Computed values

According to HSE, PbNiC2O6 (R-3m) (at 7.5 GPa) has a volumetric strain of -7.110 %. According to r2SCAN+SOC, trigonal In2Ag2MgSr (No. 164) has a formation energy per atom of -0.3 eV per atom. According to HSE, rhombohedral Ni3VZr2 (No. 166) has a near-Fermi-level density of states (DOS, window half-width ≈ 0.2 eV) of 0.826 states/eV per atom. At the HSE level, rhombohedral CdNaF3 (No. 161) (uniaxial strain ∥ [11-20]: +2%) shows a cell parameter a of 5.769 Å, a unit-cell parameter c of 15.11 Å, a theoretical density of 4.345 g/cm^3, an average distance from each atom to its closest neighbor of 2.230 Å, a minimum distance from Na to its nearest neighbors of 2.277 Å and a longest Na–neighbour distance in the first coordination sphere of 2.417 Å. According to r²SCAN, hexagonal Ni3N (No. 182) (+1% uniaxial deformation along [1-100], cell otherwise fixed) has a theoretical band gap of 0.0 eV. According to BLYP, tetragonal HfZrSi (No. 139) has a near-Fermi-level density of states (DOS, window half-width ≈ 0.2 eV) of 0.636 states/eV per atom. At the r2SCAN-L level, cubic Ni7Mo (No. 225) (ε_biax = -4.5% in the (001) plane) (remark: doubtful: the average over energy may be far from the value at the Fermi level itself, and can even change the other way) shows a near-Fermi-level density of states (DOS, window half-width ≈ 0.2 eV) of 1.145 states/eV per atom. At the GGA-PBEsol level, orthorhombic La2SbSe (No. 74) shows a formation energy per atom of -1.6 eV per atom. At the HSE06+BSE level, cubic SiH4 (No. 217) shows a lowest direct exciton binding energy of 1.936 eV, a first bright exciton energy EX of 6.406 eV and a refractive index n at 589 nm with electron-hole interaction of 1.717. According to PBEsol+DMFT, tetragonal CoFeSc2 (No. 123) has a maximum PM-phase persistent d-shell moment of 0.610 μB, a maximum instantaneous local moment of a d shell of 1.769 μB and a QP mass enhancement of 1.591. At the AM05 level, TaRh (Pmma) shows a near-Fermi-level density of states (DOS, window half-width ≈ 0.4 eV) of 0.824 states/eV per atom. According to GGA-PBEsol, orthorhombic AlIrCo3Ti3 (No. 20) has a cell volume per atom of 13 A^3/atom. At the MACE-MPA-0 (machine-learned potential) level, monoclinic In4STe5 (No. 12) (remark: without LO-TO splitting) shows a highest Γ-point phonon frequency of 210 cm^-1. At the GAM level, trigonal AlGa2As2Sb (No. 156) shows a Hill-averaged shear modulus GH of 33.22 GPa, an aggregate Young's modulus Y (VRH) of 80.94 GPa, an elastic modulus C11 of 94.75 GPa, an elastic modulus C12 of 29.55 GPa, an elastic modulus C13 of 17.21 GPa and an elastic modulus C33 of 113.4 GPa. At the LAK level, Mn4NiGa5 (P4/mmm) shows a net magnetic moment μ of 1.2 μ_B/atom. Experiment gives Mn2O3 (Pbca) an ordered moment of 3.1 μB (for Mn, 2 K, neutron powder diffraction). At the vdW-DF-C09 level, Mn2O3 (R-3) shows a near-Fermi-level density of states (DOS, window half-width ≈ 0.2 eV) of 0.618 states/eV per atom and a maximum spin magnetic moment on a single atom of 2.327 μB. At the GGA-PBEsol level, Pb2Te5 (C2/m) shows a near-Fermi-level density of states (DOS, window half-width ≈ 0.2 eV) of 0.141 states/eV per atom. According to GGA-PBEsol, Ge5SnS5Se (Pm) has a ⟨d⟩ from the Ge site to its 6 NNs of 2.724 Å. At the PBEsol+DMFT level, tetragonal Ga2CuIr2CrTi2 (No. 115) (P-4m2-ordered, unlike-pair fraction 100%) shows a maximum PM-phase persistent d-shell moment of 1.909 μB, a maximum instantaneous local moment of a d shell of 2.653 μB and a QP mass enhancement of 2.848. According to HSE, trigonal V2HfBaO8 (No. 164) has a theoretical minimum direct band gap of 4.723 eV. At the PET-OMat-S (machine-learned potential) level, triclinic Co4Pt7 (No. 2) shows a compression modulus of 200 GPa. According to GGA-PBEsol, Sr2Ni4Si3 (I-4m2) (on the lattice of Sr2Pt4Si3) (remark: doubtful) has a near-Fermi-level density of states (DOS, window half-width ≈ 0.2 eV) of 0.804 states/eV per atom. According to GGA-PBEsol, trigonal CdInCsCl6 (No. 149) has a Hill-averaged shear modulus GH of 6.15 GPa, an aggregate Young's modulus Y (VRH) of 16.44 GPa, an elastic modulus C11 of 31.30 GPa, an elastic modulus C12 of 16.35 GPa and an elastic modulus C13 of 11.51 GPa. At the HSE level, orthorhombic GaRuFe (No. 38) shows a near-Fermi-level density of states (DOS, window half-width ≈ 0.4 eV) of 0.299 states/eV per atom, an electron spin polarization in an energy window around EF of -3.57 % and a maximum spin magnetic moment on a single atom of 3.326 μB.